barium copper boride BaCu$_2$B$_2$ (I4/mmm) / vdW-DF-cx / volume 16 Å³/atom
BiInSb$_2$S$_6$ (Cm) / PET-OMat-S+D3(BJ) (machine-learned potential) / volume 24 Å³/atom
PtNiAl2 (Fm-3m) / LDA / volume 13 Å³/atom
silver indium selenide AgInSe$_2$ (R$\bar{3}$m), -0.75% uniaxial strain along [1-100] / HSE06 / volume 23 Å³/atom [measured: unstrained AgInSe2 (I-42d): volume = 27.27 Å³/atom (diffraction)]